Computed values

When lithium fluoride is calculated with r2SCAN, the computed least direct gap is 10.33 eV. Experiment gives it a band gap of 13.7 eV (single crystal, optical absorption).
We ran PBE on the NH-bridged dimer H₃CO–Si(O)(O)–NH–Si–F with −1% applied strain and found that its strain and crowding energy is 0.39 eV per dimer and its ionisation energy is 4.13 eV.
We ran r2SCAN+rVV10 on La4Bi in I4/m and found that its volume is 33.4 Å³ per atom.
We ran r2SCAN+rVV10 with independent particles and HSE06's gap, at 589 nm on Ba₂CuIO₂ in Pmmn (gap: HSE06, wavelength: 589, thickness: 500) and found that its refractive index at 589 nm, if that lies below the direct gap is 1.93 and its birefringence at 589 nm, if that lies below the direct gap is 0.070.
We ran r2SCAN+rVV10 on a (001) slab of Cl₇InPd in C222 and found that its surface energy is 0.11 J/m².
We ran r2SCAN+rVV10 on defect chalcopyrite zinc aluminum selenide and found that its volume is 23.8 Å³ per atom. In experiments on ZnAl2Se4 (I-4), the volume is 23.58 Å³/atom (diffraction).
We ran r2SCAN on Ni2GaBi2 in P-3m1 and found that its bulk modulus is 38 GPa.
We ran PBE on Ce₃In in Pm3̄m and found that its computed band gap is 0.00 eV. Experimentally, Ce3In (Pm-3m) has a band gap of 0 eV (Cu3Au type, a metal, no gap).
We ran r2SCAN on half-Heusler LuPdSb in F-43m and found that its density is 9.83 g/cm³, its energy above competing phases is -168 meV/atom and its cohesive energy is 4.83 eV/atom.
When Ag₁₀PdSb in C2/m is calculated with PBEsol, the shear modulus is 24 GPa and the Young's modulus is 67 GPa.
We ran r2SCAN on Ga₃Hf₂ in Fdd2 and found that its volume is 17.4 Å³ per atom. Experiment gives it a volume of 17.53 Å³/atom (diffraction).
When Sr(IO3)2 in Aea2 is calculated with r2SCAN+rVV10, the volume is 15.3 Å³ per atom. When Sr(IO3)2 (P-1) is measured, the volume is 16.06 Å³/atom (296 K, diffraction).
We ran r2SCAN on potassium pentavanadate in P31m and found that its formation energy is -2.54 eV per atom.
When AlBeIr₂ in Fm3̄m is calculated with r2SCAN, the density is 14.30 g/cm³, the energy above competing phases is 23 meV/atom, the cohesive energy is 6.24 eV/atom and the states at Fermi level is 0.21 per eV per atom.
We ran r2SCAN on AlF₂H in P1̄ and found that its density is 2.70 g/cm³, its energy above competing phases is 29 meV/atom and its cohesive energy is 4.50 eV/atom.
When ScTe₂Tl in R3̄m is calculated with HSE06, the computed least direct gap is 1.08 eV.
When cubic GaN, doped with 10^16 cm⁻³ Mg, grown at 1000 °C with anion share 1 and 10^−1 bar of hydrogen, annealed at 615 °C is calculated with HSE (33% exact exchange) (remark: hydrogen from H2 or its compound with the anion, whichever gives it the lower chemical potential), the acceptor level is 0.351 eV.
When Li3MgTcO6 in C2 is calculated with r2SCAN+rVV10, the volume is 9.2 Å³ per atom.
We ran r2SCAN+rVV10 on Ba2Pd in Fm-3m and found that its bulk modulus is 25 GPa, its shear modulus is 7 GPa and its Young's modulus is 18 GPa.
We ran r2SCAN on dibarium silicide in Pnma and found that its net magnetic moment is 0.00 μB per atom.
We ran PBE on the (121) surface of CaAu2 in Imma and found that its surface energy is 0.58 J/m².
When BeCuISe in P4̄m2 is calculated with r2SCAN+rVV10, the formation energy is -0.40 eV per atom.
When BiLaPd in P6₃/mmc is calculated with r2SCAN+rVV10, the computed band gap is 0.00 eV. In experiments on BiLaPd (F-43m), the band gap is 0.05 eV (polycrystal, thermal activation of resistivity above room temperature).
When Zr impurity in Al at 520 °C and +1.5 GPa is calculated with VASP (PBE) (remark: positive pressure is hydrostatic tension), the exchange barrier is 1.02 eV, the attempt frequency is 5.18 THz, the activation energy of the solute's diffusion is 1.66 eV and the log10 of the solute's D in cm²/s is -12.19.